## YSc4AlN6 (P3m1)
rMS-RPBEl results
electron effective mass m*: 0.25 mₑ

## Sc2Cr2CSi2 (No. 12), uniaxially strained by +1% along [001]
DFT (r2SCAN) results
volume per atom: 14.3 Å3/atom

## molybdenum diarsenide (MoAs2) (No. 36), +1% biaxial strain parallel to (001)
r2SCAN-L results
volume per atom: 17.6 Å3/atom
experiment: unstrained MoAs2 (C2): volume = 16.77 Å³/atom (diffraction)

## Sr2Ni2GeSi (No. 99)
hybrid DFT (HSE06) results
density of states within about 0.2 eV of the Fermi energy: 0.461 states/eV per atom

## C16H48Ge4Tl2P2 (P-1)
GW (G0W0 from PBE) results
calculated min. direct gap: 5.092 eV

## cubic scandium dodecaboride, external pressure of 3 GPa
MACE-MPA-0 (machine-learned potential) results
volume per atom: 7.7 Å3/atom
experiment: ScB12 (Fm-3m) at ambient pressure: volume = 7.80 Å³/atom (diffraction)

## Cs3SnSb3 (No. 8)
GAM results
remark: doubtful: it includes the strain energy of another functional's geometry
ΔHf: -0.29 eV per atom

## MnAuLi (No. 107), up-up-down spin configuration
BLYP results
density of states within about 0.4 eV of the Fermi energy: 0.551 states/eV per atom
spin polarisation of the electronic states near the Fermi level: -10.93 %
maximum local spin moment: 3.866 Bohr magnetons
ΔE vs. the calculation with initially parallel spins: 66.96 meV per Mn atom

## PbSiCl6 (Fm-3m)
hybrid DFT (HSE06) results
electron effective mass m*: 0.34 mₑ

## ordered Sr0.8Ba0.2O (No. 87)
rigid-ion Morse (force field) results
volume per atom: 17.8 Å3/atom

## Cu2NiO2 (No. 15), ↑↓↑↓ spin order
LDA+U results
maximum local spin moment: 1.520 Bohr magnetons
ΔE with respect to the FM-start solution: 10.94 meV per Ni atom

## SnPtO4 (No. 65), -1.5% biaxial strain parallel to (100)
DFT (PBEsol) results
strain energy Es: 9.502 meV atom⁻¹
mean biaxial stress (tension positive): -9.191 GPa

## VReSe3Te (Pm), -3% biaxial strain in the (001) plane
PBEsol+DMFT results
largest screened d-shell local moment in the paramagnetic phase: 0.095 Bohr magnetons
largest instantaneous d-electron local moment: 1.782 Bohr magnetons
QP mass enhancement: 1.090

## CsSbTe2 (No. 160)
DFT (PBEsol) results
electron effective mass m*: 0.14 mₑ

## Sn4Si7C (No. 6), -2% biaxial strain parallel to (010)
DFT (PBEsol) results
volume per atom: 21.6 Å3/atom

## Y6OsO12 (R-3)
MACE-MPA-0 (machine-learned potential) results
lowest optical-branch frequency at the BZ center (negative for an imaginary mode): 102.7 1/cm

## Hg2SiSe4 (No. 121)
DFT (PBEsol) results
volume per atom: 27.3 Å3/atom

## Ta2WFe (No. 123), without spin polarization
hybrid DFT (HSE06) results
density of states within about 0.4 eV of the Fermi energy: 0.311 states/eV per atom

## TiNbRh6Pb4 (No. 65)
DFT (r2SCAN) results
ΔHf: -0.19 eV per atom

## MgZn3Hg2S6 (No. 1)
DFT (r2SCAN) results
compression modulus: 68 GPa

## TiAu3 (No. 221)
DFT (PBEsol) results
net magnetization: 0.42 μB per atom

## BaSrGeS4 (No. 11), uniaxially strained by -2.4% along [100]
DFT-LDA results
calculated energy band gap: 2.43 eV

## NaIrS2 (No. 164)
vdW-DF-cx results
elastic stiffness constant C13: 40.23 GPa
elastic stiffness constant C33: 98.15 GPa
elastic stiffness constant C44: 29.94 GPa
Poisson's ratio (Voigt–Reuss–Hill average): 0.276
polycrystalline P-wave velocity: 4.546 km/s
polycrystalline transverse sound velocity: 2.529 km/s

## MgHg2S3 (No. 9)
DFT (PBEsol) results
remark: doubtful: it relaxed to a cell whose proportions differ from the given one's by over 8%
volume per atom: 24.3 Å3/atom

## Nb3Al4 (No. 139)
DFT (PBEsol) results
density of states within about 0.2 eV of the Fermi energy: 0.794 states/eV per atom

## ZrTa2Se4Te2 (P3m1)
DFT-LDA results
density of states within about 0.2 eV of the Fermi energy: 0.583 states/eV per atom

## Ga4AlBAs4Sb2 (No. 8)
r2SCAN+SOC results
remark: doubtful: it includes the strain energy of another functional's geometry
ΔHf: -0.26 eV per atom

## Ba2InSnAs (P21/m)
GAM results
ΔHf: -0.46 eV per atom

## Rh3Co4Ag (No. 8)
PET-OMat-S (machine-learned potential) results
compression modulus: 180 GPa

## Zr3O (No. 182), +1.5% biaxial strain parallel to (11-20)
DFT (r2SCAN) results
density of states within about 0.2 eV of the Fermi energy: 0.653 states/eV per atom
strain energy Es: 4.850 meV atom⁻¹
mean biaxial stress (tension positive): 2.849 GPa

## Ti2Si5C7 (No. 160), -0.75% biaxial strain parallel to (0001)
DFT (r2SCAN) results
out-of-plane strain normal to (0001): 0.296 %

## RhAgP2O8 (No. 12)
MACE-MPA-0 (machine-learned potential) results
lowest optical-branch frequency at the BZ center (negative for an imaginary mode): 49.17 1/cm